When unstrained WSe2 (2H, P63/mmc) is measured, the band gap is 1.2 eV. 2H-WSe2 (space group P63/mmc) (+3% uniaxial strain along [11-20], other dimensions held) was studied in PBE0, where its theoretical energy gap equals 2.02 eV. Ge2SeTe (space group Cm, #8) (under biaxial strain of +2% in the (010) plane, other dimensions fixed) was studied in r2SCAN meta-GGA, where its theoretical energy gap equals 0.61 eV. MoTi2NbN4 (space group P2/m, #10) was studied in DFT-LDA, where its theoretical energy gap equals 0.00 eV. Measurements on MgZn3O4 (alloy, P63mc) find a band gap of 3.83 eV (film, optical absorption). MgZn3O4 (space group P3m1, #156) (+1.6% [1-100] uniaxial strain) was studied in DFT (PBE), where its theoretical energy gap equals 1.25 eV. Within HSEsol, Hf2ZrTiO8 (space group Cmmm) (-1.2% biaxial strain in the (010) plane) is found to have a theoretical energy gap of 4.28 eV. K2NiF4 (space group I4/mmm, #139) was studied in rSCAN (remark: not the ground state), where its theoretical energy gap equals 2.48 eV. Within revPBE, WMoN2 (space group P-3m1, #164) (+2% (11-20) biaxial strain) is found to have a theoretical energy gap of 0.00 eV. Within PW91, a two-dimensional (2D) nanosheet of WSeTe (in-plane uniaxial ε = +2%, ⊥ shortest lattice translation) is found to have a theoretical energy gap of 1.35 eV.